We ran DFT (r2SCAN) on B1 scandium phosphide and found that its energy of formation is -1.69 eV/atom. In the lab, it shows a formation enthalpy of -343 kJ/mol (298 K, Knudsen effusion at 1767-2209 K).

We ran DFT (r2SCAN) on the (110) surface of Ag2ZnGeTe4 (space group I-4) and found that its surface energy is 0.42 J/m2.